AlB2-type zirconium boride | DFT (PBEsol) | D(E) averaged from about 0.4 eV below to about 0.4 eV above E_F 0.093 states/eV per atom | modulus of rigidity (Hill average) 240.6 GPa | E_VRH 546.7 GPa | stiffness matrix element C11 584.5 GPa | stiffness matrix element C12 59.00 GPa | stiffness matrix element C13 130.5 GPa; vs experimental value: shear modulus 220 GPa (ceramic, >95% dense), Young's modulus 489 GPa (AlB2 type (C32), ceramic, 99.8% dense), C11 568 GPa (hexagonal), C12 56.9 GPa (single crystal, 300 K), C13 121 GPa (hexagonal)
titanium monoaluminide [#164], SL with (m, n) = (4, 4) | DFT (PBE) | D(E) averaged from about 0.4 eV below to about 0.4 eV above E_F 0.912 states/eV per atom
NiLiH2 [#123] | DFT (PBE) | D(E) averaged from about 0.4 eV below to about 0.4 eV above E_F 0.223 states/eV per atom | modulus of rigidity (Hill average) 64.75 GPa | E_VRH 161.8 GPa | maximum phonon frequency at Γ (simulation cell) 1224 1/cm | energy of mixing ΔE_mix (reference states: NiH and LiH, both in space group Fm-3m) 1.885 meV/atom | ν (Hill average) 0.249
metallic rhodium | DFT (PBE) | D(E) averaged from about 0.4 eV below to about 0.4 eV above E_F 1.478 states/eV per atom | modulus of rigidity (Hill average) 149.1 GPa | E_VRH 373.8 GPa | stiffness matrix element C11 405.2 GPa | stiffness matrix element C12 177.4 GPa | stiffness matrix element C44 178.4 GPa; vs experimental value: shear modulus 154.2 GPa (single crystal, Voigt average of elastic constants measured at room temperature), Young's modulus 379 GPa (293 K, low reliability), C11 413 GPa (single crystal), C12 194 GPa (single crystal), C44 184 GPa (single crystal)
L12 Pd3Cu | LAK | D(E) averaged from about 0.4 eV below to about 0.4 eV above E_F 0.809 states/eV per atom
ZrCo2Si2 [#69] | DFT-LDA | D(E) averaged from about 0.4 eV below to about 0.4 eV above E_F 0.546 states/eV per atom
Zn3CdO4 [Pm-3m] | DFT (PBE) (remark: doubtful) | D(E) averaged from about 0.4 eV below to about 0.4 eV above E_F 0.033 states/eV per atom
Sn2SbAs [P4/mmm] | SCAN (remark: doubtful) | D(E) averaged from about 0.4 eV below to about 0.4 eV above E_F 0.396 states/eV per atom